compound & space group & case & method & remark & result & lab value \\
\hline
(0 1 0) AgAlS$_2$ surface & Pna2$_1$ & 7.9 Å thick film & r2SCAN & - & computed bandgap energy 2.64 eV & bulk AgAlS2 (I-42d): band gap 3.19 eV (single crystal, 300 K, thermoreflectance) \\
(0 1 0) ScZnSn surface & Pnma & 8.6 Å thick film & LDA & - & electronic density of states near the Fermi level (within about 0.2 eV) 0.675 states/eV per atom & - \\
(1 0 0) SrPd$_2$Bi surface & Pna2$_1$ & 11.6 Å thick film & WC & - & computed bandgap energy 0.00 eV & - \\
(1 1 0) Sr$_3$BeN$_2$O surface & P4/mmm & 7.9 Å thick film & PBEsol & - & surface formation energy 0.60 J m-2 & - \\
KFeMo$_2$O$_8$ & P$\bar{3}$ & neutral iron antisite on the molybdenum site, 36-atom supercell, referenced to the pure elements & SCAN+rVV10 & doubtful: it includes the strain energy of another functional's geometry & E$_{form}$ 5.62 eV & - \\
Nb$_7$Rh & R$\bar{3}$m & neutral niobium vacancy (site 3 of 3), 32-atom host supercell, Rh-rich regime & r2SCAN & - & E$_{form}$ 3.25 eV & - \\
(1 0 0) Cu$_2$InAlTe$_4$ surface & I$\bar{4}$2m & 9.1 Å thick film & HISS & - & conduction band minimum below the vacuum level 3.77 eV & - \\
NaAlH$_4$ & I4$_1$/a & neutral hydrogen vacancy, 60 atoms per supercell & TASK & doubtful & computed widest DOS gap near the Fermi level E$_F$ 3.303 eV & - \\
HfZr2C3 & I4/mmm & P substituting for C (next to 4 Hf and 2 Zr), 1 in 15 & PBEsol & - & electronic density of states near the Fermi level (within about 0.4 eV) 0.171 states/eV per atom & - \\
(11$\bar{2}$0) Be$_2$Hf surface & P6/mmm & 9.4 Å thick film & r2SCAN & - & surface formation energy 2.75 J m-2 & - \\
YGe3 & Cmcm & (110) surface, 7.8 Å film & r2SCAN & - & mean NN distance 2.581 Å; extent of the slab's atomic coordinates along the surface normal 6.780 Å; min. internuclear distance 2.450 Å & - \\
BaV$_2$F$_{12}$ & P1 & - & rVV10 & without LO-TO splitting & highest Γ-point phonon frequency 754 cm^-1 & - \\
(1 1 0) TiTa$_2$Ru$_4$Al surface & P4/mmm & 10.9 Å thick film & r2SCAN+SOC & doubtful: it includes the strain energy of another functional's geometry & surface formation energy 2.41 J m-2 & - \\
MnVP$_2$O$_8$F$_2$ & P$\bar{1}$ & neutral oxygen vacancy (site 1 of 4), 28 atoms per supercell & HSE06 & - & computed widest DOS gap near the Fermi level E$_F$ 3.034 eV; computed occupied-unoccupied gap 3.034 eV; net magnetic moment of the simulation cell (spin only) 10 μB; maximum spin magnetic moment on a single atom 3.451 μB & - \\
Sb$_2$AsS$_2$ & - & neutral sulfur antisite on the antimony site (3-fold site) in a sheet, 30-atom supercell, referenced to the pure elements & r2SCAN+SOC & doubtful: it includes the strain energy of another functional's geometry & E$_{form}$ 0.71 eV & - \\
PdCrO4 & I41md & V substituting for Cr, 1 in 4 & HSE06 & - & electronic density of states near the Fermi level (within about 0.4 eV) 0.015 states/eV per atom; net magnetic moment of the simulation cell (spin only) 7 μB; maximum spin magnetic moment on a single atom 2.451 μB & - \\